Calculated properties

## LaPd<sub>2</sub>GaSi in #129, (110) facet
DFT-r2SCAN results
surface energy: 1.3 J/m²

## CoMnO<sub>4</sub> in #26
r²SCAN+U+rVV10 results
density: 4.84 g/cm³
energy above competing phases: 145 meV/atom

## Cu<sub>2</sub>CdGeSe<sub>4</sub> in #31, neutral Se vacancy, Se-rich
r²SCAN+rVV10 results
formation energy: 2.1 eV

## SrCa<sub>2</sub>O<sub>3</sub> in #164
an estimate of Ce³⁺'s light (r²SCAN+U ΔSCF and a learned potential's force constants, scaled to measurement) results
estimated energy of Ce³⁺'s 5d-4f emission: 2.04 eV